Computed values

Within r2SCAN, substitutional carbon on the nitrogen site (C_{N}) (next to 6 Nb) in Mo1 N4 Nb3 (P-6m2) (6.25% C substitution) is found to have a lattice parameter a of 2.958 Å, a lattice parameter c of 11.12 Å, an average distance from the dopant site to its 6 nearest neighbors of 2.194 Å and a relative change in volume per atom of 0.179 %. The (010) surface plane of Ga1 Ni1 Y1 (Pnma) (8.5 Å thick layer) was studied in HSE12, where its theoretical energy band gap equals 0.0 eV. The (110) surface of Ti2ZnGe3 (Amm2) (7.7 Å film) was studied in r2SCAN, where its γ_surf equals 1.3 J m-2. Within LDA, Co1 Fe1 Ni4 Pt3 (Cm) (remark: doubtful: it includes the strain energy of another functional's geometry) is found to have a formation enthalpy of -0.1 eV/atom. The (110) surface plane of Mg1 Pt2 Ta1 (P4/mmm) (10.1 Å thick layer) was studied in PBEsol, where its electron work function equals 4.5 eV. Within EAM (force field), Mg1 Zr3 (Pmmn) is found to have a min. optical phonon freq. at Γ (imag. as negative) of 85.13 cm^-1. Within PBEsol, Ba1 Ge2 Pb1 Rh1 (Fmm2) is found to have an average volume per atom of 23 A^3/atom. A neutral Mg vacancy (14-fold site) in Sr4Mg3Al (P4/mmm) (32-atom cell) was studied in BEEF-vdW, where its DOS within ~0.4 eV of E_F equals 0.824 states/eV per atom. A neutral vacant ruthenium site (Va_{Ru}) in As1 Mg1 Ru1 (P4/nmm) (24 atoms per supercell, pure elements as reference) was studied in HSE06 (remark: doubtful: it includes the strain energy of another functional's geometry), where its formation enthalpy equals 1.0 eV. Within r2SCAN, substitutional platinum on the nickel site (Pt_{Ni}) in Ca1 Ni2 O5 (Pmmn) (substitution level 1/8) is found to have a substitution energy E_sub of 2.2 eV. The (110) surface plane of K1 Li1 Mg1 O2 (C2/m) (9.5 Å thick layer) was studied in r²SCAN+D4, where its valence band maximum below the vacuum level equals 3.8 eV. Within SCAN, Ba6Ni5O15 (R32) is found to have a highest spin magnetic moment among all atomic sites of 1.648 μB. A neutral vacant fluorine site (Va_{F}) (next to 1 Ca, 8 F, 1 Na and 2 Y) in Ca1 F6 Na1 Y1 (P3) (27-atom supercell) was studied in r2SCAN, where its net magnetic moment of the simulation cell (spin only) equals 1 μB and its highest spin magnetic moment among all atomic sites equals 0.170 μB. Substitutional mercury on the aluminum site (Hg_{Al}) in Al1 As3 In2 (Cm) (substitution level 1/5) was studied in PET-OMat-S (machine-learned potential), where its substitution energy E_sub equals 1.5 eV. La3Pt2CuIn3 (P-62m) was studied in SevenNet-l3i5 (machine-learned potential), where its min. optical phonon freq. at Γ (imag. as negative) equals 59.03 cm^-1. Within HSE06, a (11-20)-cut slab of C4 Ti2 V1 W1 (ca. 8 Å thick, outermost titanium exchanged for niobium) is found to have a DOS within ~0.2 eV of E_F of 0.311 states/eV per atom. A mercury-for-scandium substitution in SrSc<sub>2</sub>O<sub>4</sub> (strontium scandate) (Fd-3m, #227) (on 1 of 8 sublattice sites) was studied in HSE06, where its substitution energy E_sub equals 10.1 eV. The (100) surface plane of Co1 Na2 O4 Sr1 (I-4) (5.7 Å thick layer) was studied in r²SCAN+rVV10, where its electron affinity equals 3.8 eV. Br4 Cl1 In1 K4 (I4/m) was studied in PBEsol, where its effective mass of electrons equals 0.68 m_0. Hf1 Pd1 Si1 (P-62m) was studied in r2SCAN, where its average volume per atom equals 16 A^3/atom. In experiments on Hf1 Pd1 Si1 (Pnma), the volume is 16.05 Å³/atom (diffraction). Within BEEF-vdW, the (0001) surface plane of Cu3 Si1 (P6_3/mmc) (10.2 Å thick layer) is found to have a DOS within ~0.2 eV of E_F of 0.373 states/eV per atom. Within vdW-DF2, the (100) surface plane of F3 In1 Tl1 (I4/mmm) (8.6 Å thick layer) is found to have an electron affinity of 3.4 eV. The (10-10) surface of WMoC (P-3m1) (10.5 Å film) was studied in PBEsol, where its DOS within ~0.2 eV of E_F equals 0.632 states/eV per atom. The (11-20) surface of ZrCo2P2 (P-3m1) (7.3 Å film) was studied in SevenNet-l3i5 (machine-learned potential), where its γ_surf equals 1.7 J m-2. Within r²SCAN+SOC, the (100) surface plane of Sb1 Y2 (P4/nmm) (11.0 Å thick layer) is found to have an electron work function of 3.3 eV. The (100) surface plane of B2 Ta2 W1 (P4/mbm) (18.2 Å thick layer) was studied in r2SCAN, where its DOS within ~0.2 eV of E_F equals 0.346 states/eV per atom. In substituting for Hg (site 3 of 3) in BeHg3S4 (P1) (1 in 12) was studied in PBEsol (remark: doubtful: it relaxed to a cell whose proportions differ from the given one's by over 8%), where its substitution energy E_sub equals -0.4 eV. Within MACE-MPA-0 (machine-learned potential), LaY3AgAu (I4/mmm) is found to have an average volume per atom of 28 A^3/atom. Re substituting for Si in beta-Y2Si2O7 (C2/m) (1 in 6) was studied in r2SCAN, where its net magnetic moment of the simulation cell (spin only) equals 1 μB and its highest spin magnetic moment among all atomic sites equals 0.509 μB. Co1 Cu3 Ti4 (I4mm) was studied in HSE06, where its theoretical energy band gap equals 0.0 eV. Within rVV10, substitutional tin on the indium site (Sn_{In}) (site 1 of 2) in In3 Te4 (R-3m) (substitution level 1/12) (remark: doubtful) is found to have a DOS within ~0.4 eV of E_F of 0.325 states/eV per atom. Within rMS-RPBEl, the (100) surface plane of Pd3 Ta1 (Pmmn) (11.3 Å thick layer) is found to have a DOS within ~0.2 eV of E_F of 0.516 states/eV per atom.